r²SCAN predicts that BaCaGa (#12) has a mean Bader charge (Ba) of 0.86 e, a mean Bader charge (Ca) of 1.06 e and a mean Bader charge (Ga) of -1.92 e.

r²SCAN gives TaMo5 (#65) a formation energy of -0.09 eV per atom.

r²SCAN+rVV10 predicts that NpHI6 (#12) has a calculated band gap of 0.33 eV.

HSE gives Na2CaCdAs2 (Pmc21) a calculated band gap of 0.84 eV.

r²SCAN predicts that V2Pd8Au (C2/m) has an elastic constant (C11) of 271 GPa, an elastic constant (C12) of 154 GPa, an elastic constant (C13) of 114 GPa, an elastic constant (C22) of 221 GPa, an elastic constant (C23) of 150 GPa and an elastic constant (C33) of 261 GPa.

r²SCAN+U gives MgNiCoF6 (#163) an electron density of states mass of 27 m_e, an effective density of conduction states at 300 K of 3.5e+21 per cm³, a distance to the next conduction band of its spin of 0.00 eV, a distance to the conduction bottom of the other spin of 0.17 eV, a hole mass of 25 m_e and a hole density of states mass of 22 m_e.

r²SCAN predicts that LaIr3Pd2 (#191) has a states at the Fermi level of 0.77 per eV per atom.

r²SCAN predicts that Mg8In2Ga3 (Cmmm) has an electrons per atom (filled shells, Ga 4p) of 3.2 and a band centre from the Fermi level (filled shells, Ga 4p) of -2.35 eV.

r²SCAN predicts that Ca2CoSn2 (#12) has a nearest neighbours (Co–Sn) of 2.62 Å and a nearest neighbours (Ca–Sn) of 3.19 Å.

r²SCAN+rVV10 gives CsSrCuBr4 (#11) a mean electron effective mass of 0.35 electron masses.

r²SCAN predicts that Mg2Pt3Al2 (R-3m) has a volume of 16.3 Å³ per atom.

r²SCAN gives NbGa3 (#139) a volume of 15.7 Å³ per atom. Measurements on it find a volume of 15.65 Å³/atom (293 K, diffraction).